Simulation summary

With r²SCAN, we obtain for Ga3AlO6 in Cm, no. 8 (under 4 GPa pressure) a calculated lowest direct band-gap energy E_dir of 3.467 eV. In experiments on Al0.5Ga1.5O3 (alloy, monoclinic beta, C2/m), the band gap is 5.15 eV (film, XPS energy loss onset).
Calculations on osbornite (titanium mononitride) with GGA-PBEsol yield a lattice parameter along the a axis of 4.205 Å, a ρ of 5.529 g/cm3 and an average distance from each atom to its closest neighbor of 2.102 Å. In experiments on it, a = 4.24 Å (rock salt, 300 K) and the density is 5.4 g/cm³ (cubic (fcc)).
With GGA-PBE, we obtain for Ta3VC4 in P21/m, no. 11 (+2% (001) biaxial strain, out-of-plane dimension fixed) a density of states within about 0.4 eV of the Fermi energy of 0.395 states/eV per atom.
With GGA-PBEsol, we obtain for Fe3Co2Ni2 in Cm (+4.5% biaxial strain in the (010) plane) a cell volume per atom of 11.5 Å3/atom.